HSE06 predicts that Pb4Cs4I3Cl9 (No. 6) (+3% (100) biaxial strain, out-of-plane dimension fixed) has a theoretical minimum direct band gap of 3.556 eV.
HSE06+D3(BJ) predicts that C18H14N2O2Te2 (No. 14) has a theoretical minimum direct band gap of 2.337 eV.
LAK gives ZrHf2SiO8 (No. 111) (at the lattice parameters of Hf2ZrTiO8) a theoretical minimum direct band gap of 4.191 eV.
optPBE-vdW gives Pb7SSe5Te (No. 160) (uniaxial [0001] strain of +3%, laterally clamped) a theoretical minimum direct band gap of 0.583 eV.
GGA-PBEsol predicts that Mg2Ba2Sb3 (No. 12) has a theoretical minimum direct band gap of 0.280 eV.
HSE06 predicts that InNaS2 (No. 122) has a theoretical minimum direct band gap of 3.078 eV.
GGA-PBEsol gives TaInO4 (No. 63) (biaxially strained by -0.8% in the (001) plane) a theoretical minimum direct band gap of 3.307 eV.
TASK gives InS (No. 194) a theoretical minimum direct band gap of 2.115 eV. Experimentally, InS (β, orthorhombic) has a smallest direct gap of 2.58 eV.
GGA-PBEsol gives wurtzite CdTe (No. 186) (sheared by +2.4% between the [11-20] and [1-100] axes) a theoretical minimum direct band gap of 0.666 eV. When CdTe (P63mc) is measured, the band gap is 1.47 eV (film, UV-Vis absorption).
HSE12 gives brannerite-type V2ZnO6 (-1% [001] uniaxial strain) a theoretical minimum direct band gap of 4.101 eV. Experimentally, unstrained V2ZnO6 (C2/m) has a smallest direct gap of 2.6 eV (powder, diffuse reflectance).
HSE06 gives HfLi2BaSe4 (No. 121) a theoretical minimum direct band gap of 3.460 eV.
rev-vdW-DF2 predicts that Bi2OS2 (P4/nmm) (-1.5% biaxial strain in the (001) plane) has a theoretical minimum direct band gap of 0.930 eV. In the lab, Bi2OS2 (P4/nmm) shows an optical gap of 0.99 eV (from a Tauc plot that assumes a direct transition, at an unstated temperature, by diffuse reflectance, on a powder).